DFT results

Task: estimate the HSE06 hybrid DFT result for 3C-silicon carbide (+3% biaxial strain in the (111) plane).
Answer: calculated smallest direct gap 5.434 eV
Measurements on unstrained SiC (3C, F-43m) find a smallest direct gap of 6.0 eV (298 K).

Task: estimate the HSE06 hybrid DFT result for YAl2N3 (space group P3m1).
Answer: calculated smallest direct gap 3.855 eV

Q: What does HSE06 hybrid DFT give for a two-dimensional structure of antimony trisulfide (+1% biaxial strain in its plane)?
A: The calculated smallest direct gap is 1.361 eV.

Q: What does r2SCAN0 give for rutile FeF2 (space group P42/mnm) (+0.5% uniaxial strain along [001])?
A: The calculated smallest direct gap is 4.858 eV and the largest spin moment on one atom is 3.761 μB.
When unstrained FeF2 (P42/mnm) is measured, the ordered moment is 4 μB (for Fe, 23 K).

Q: What does GGA-PBEsol give for titanium dioxide(B) (+3.6% uniaxial strain along [010])?
A: The calculated smallest direct gap is 2.808 eV.
When unstrained TiO2 (anatase, I41/amd) is measured, the smallest direct gap is 3.5 eV.

Task: estimate the rSCAN result for cubic strontium zirconate (space group Pm-3m).
Answer: calculated smallest direct gap 4.185 eV

Q: What does GGA-PBEsol give for tetragonal ordered CaZr0.5Ti0.5O3 (space group P4/mmm) (on the lattice of Sr2ZrTiO6)?
A: The calculated smallest direct gap is 1.883 eV.

Task: estimate the GW (G0W0@PBE) result for copper(I) bromide-IV.
Answer: calculated smallest direct gap 1.885 eV
As measured, CuBr (zinc blende, F-43m) has a band gap of 3.05 eV (298 K).

Task: estimate the HSEsol result for AlN (space group P63/mmc).
Answer: calculated smallest direct gap 6.607 eV
Experimentally, AlN (F-43m) has a smallest direct gap of 5.93 eV (film, spectroscopic ellipsometry).

Task: estimate the HSE06 hybrid DFT result for orthorhombic silicon disulfide (space group Ibam) (-2.25% uniaxial strain along [010], other dimensions held).
Answer: calculated smallest direct gap 4.113 eV

Q: What does HSE06 hybrid DFT give for orthorhombic ordered W0.5Mo0.5O3 (space group Pmc2_1)?
A: The calculated smallest direct gap is 3.627 eV.

Task: estimate the HSE06@PBE result for NaLiSO (space group P3m1).
Answer: calculated smallest direct gap 1.488 eV

Q: What does HSE06@PBE give for cubic cesium hexabromoplatinate (space group Fm-3m) (on the lattice of Cs2PtI6)?
A: The calculated smallest direct gap is 2.735 eV.

Task: estimate the HSE06@PBE result for trigonal H2CdO2 (space group P-3m1).
Answer: calculated smallest direct gap 3.647 eV

Task: estimate the HSE06 hybrid DFT result for orthorhombic Ti2CO6 (space group C222).
Answer: calculated smallest direct gap 4.716 eV

Task: estimate the PBEsol+D3 result for cubic Sr3PbF8 (space group Pm-3m) (on the lattice of Ca3PbF8).
Answer: calculated smallest direct gap 5.773 eV

Q: What does non-SCC DFTB (tight binding) give for w-boron nitride (+3% uniaxial strain along [0001], other dimensions held)?
A: The calculated smallest direct gap is 7.375 eV.
In the lab, BN (hexagonal layered, P63/mmc) shows a smallest direct gap of 6.36 eV (film, 300 K, photocurrent excitation spectroscopy).

Q: What does r2SCAN+rVV10 give for trigonal AgInAsCl (space group P3m1) (+1% biaxial strain in the (0001) plane)?
A: The calculated smallest direct gap is 0.721 eV.

Task: estimate the HSE06@PBE result for InGaPAs (space group P3m1) (-3% uniaxial strain along [0001], other dimensions held).
Answer: calculated smallest direct gap 0.913 eV

Task: estimate the rev-vdW-DF2 result for In2SeS (space group P3m1) (at 4.5 GPa).
Answer: calculated smallest direct gap 0.550 eV

Task: estimate the PBE0 result for cubic Sr2TiSnO6 (space group Fm-3m).
Answer: calculated smallest direct gap 5.618 eV

Q: What does GGA-PBEsol give for tetragonal magnesium germanium nitride (space group I-42d)?
A: The calculated smallest direct gap is 2.596 eV.
Experimentally, MgGeN2 (Pna21) has a band gap of 4.28 eV (film, optical transmittance).

Task: estimate the HSE06@PBE result for hexagonal lanthanum oxide (+3% uniaxial strain along [11-20]).
Answer: calculated smallest direct gap 5.784 eV
When La2O3 (C-form, Ia-3) is measured, the optical gap is 5.6 eV (film, onset of strong absorption, UV absorption edge).

Q: What does HSEsol give for trigonal ordered Si0.5Ge0.5 (space group P3m1)?
A: The calculated smallest direct gap is 1.198 eV.